Compound  Space group  System  observed  Method  Remark  Result
Zn4SSe3  P-43m  -  -  mBJ  -  calculated band gap 2.95 eV
Al2PSb  R3m  under 2 GPa  -  GLLB-SC  -  calculated smallest valence-to-conduction band gap at the same k-point 1.341 eV
RhAg4  I4/m  [001] axis strained uniaxially by -2.4%  -  MS0  -  atomic volume 16.1 Å^3/atom
LiReCl6  C2/m  -  -  HISS  -  magnetization M 0.25 μB per atom
Sr2LiO2Br  R-3m  -  -  GGA-PBEsol  -  E_form -2.38 eV atom⁻¹
Ag2HgGeTe4  I-42m  -  -  HSE  -  calculated smallest valence-to-conduction band gap at the same k-point 0.255 eV
RuGe2  C2/m  [100] axis strained uniaxially by +0.5%  -  HSE  -  atomic volume 15.3 Å^3/atom
Sn7S2Se2Te3  C2/m  on the lattice of Pb7S2Se2Te3  -  HSE  -  calculated band gap 0.16 eV
AgAlSiS4  I-4  -0.5% biaxial strain in the (001) plane  -  N12  -  atomic volume 21.5 Å^3/atom
ZnN2F2  C2/m  -  -  r2SCAN+D3(BJ)  doubtful  reciprocal of the direction-averaged inverse hole effective mass 3.156 m_e
MgPb5ZnTe7  R3m  -  -  PBEsol+D3  doubtful: it includes the strain energy of another functional's geometry  E_form -0.17 eV atom⁻¹
beta-cristobalite SiO2  I-42d  +1.5% biaxial strain in the (100) plane  unstrained SiO2 (P3221): volume = 12.55 Å³/atom (diffraction)  HSE  -  atomic volume 16.1 Å^3/atom
BaCa5HfO8  Immm  -  -  r²SCAN  -  frequency of the highest optical mode at Γ in the computed cell 605.4 cm⁻¹; mixing energy relative to Ba6HfO8 and Ca6HfO8 in the Fm-3m structure 62.33 meV/atom
Rb2CdF2I2  I4/mmm  biaxially strained by -1.5% in the (001) plane, cell otherwise fixed  -  GGA-PBEsol  -  elastic strain energy 2.754 meV/atom; average of the two in-plane principal stresses (tension taken as positive) -1.097 GPa
GaBNP  Pmc21  -  -  r²SCAN  -  calculated smallest valence-to-conduction band gap at the same k-point 0.856 eV
Mo2IrNiCu2Al2  P-4m2  -  -  r²SCAN  -  E_form -0.11 eV atom⁻¹